Simulation summary

- monoclinic KHS in P21/m, (110)-oriented surface, 9.5 Å thick film: PBE+D3 conduction band minimum below the vacuum level 1.35 eV
- beta-Sn3N4 in P63/m, (0001)-oriented surface, 6.9 Å thick film: GGA-PBEsol conduction band minimum below the vacuum level 5.08 eV
- trigonal In2AlP2As in P3m1, (11-20)-oriented surface, 8.3 Å thick film: DFT-LDA conduction band minimum below the vacuum level 4.14 eV
- B1 ZnO, (001)-oriented surface, 10.7 Å thick film: PBEsol+D3(BJ) conduction band minimum below the vacuum level 3.76 eV [measured: ZnO (wurtzite, P63mc): electron affinity = 4.35 eV]
- monoclinic Bi2Sb2S3Te3 in C2/m, sheet, 2-layer stack: PBE+D3(BJ) conduction band minimum below the vacuum level 4.72 eV
- SiO2 in Cc, (010) surface, 4.3 Å film: PBEsol+D3(BJ) conduction band minimum below the vacuum level 2.09 eV [measured: SiO2 (phase not stated): electron affinity = 0.9 eV]
- beta-GaS in P63/mmc, sheet, 1 layer thick: DFT-LDA conduction band minimum below the vacuum level 3.81 eV
- cubic ZnSe, (110)-oriented surface, 10.0 Å thick film: GGA-PBE conduction band minimum below the vacuum level 3.96 eV [measured: electron affinity = 4.12 eV ((110) face, photoemission ionisation energy minus band gap)]
- CaO, (001) film, about 14 Å thick, with strontium in place of the outermost calcium: rSCAN conduction band minimum below the vacuum level 0.84 eV
- cubic K2SiF6 in Fm-3m, (110) surface, 5.7 Å film: GGA-PBEsol conduction band minimum below the vacuum level 1.34 eV
- rhombohedral Hg4ZnTe5 in R3m, (11-20)-oriented surface, 6.8 Å thick film: r2SCAN meta-GGA conduction band minimum below the vacuum level 4.02 eV
- HfZrO4 in Pmmn, (100) surface, 3.5 Å film: PBE0@PBE conduction band minimum below the vacuum level 1.30 eV
- rock-salt RbH in Fm-3m, (001) surface, 11.9 Å film: GGA-PBEsol conduction band minimum below the vacuum level 0.69 eV
- monoclinic KO3Cl, (010)-oriented surface, 11.2 Å thick film: GGA-PBEsol conduction band minimum below the vacuum level 1.66 eV
- SnSiO4 in I41/amd, (110) surface, 9.3 Å film: HSE06@PBE conduction band minimum below the vacuum level 5.85 eV
- scheelite ZrGeO4, (001)-oriented surface, 7.9 Å thick film: GGA-PBEsol conduction band minimum below the vacuum level 3.73 eV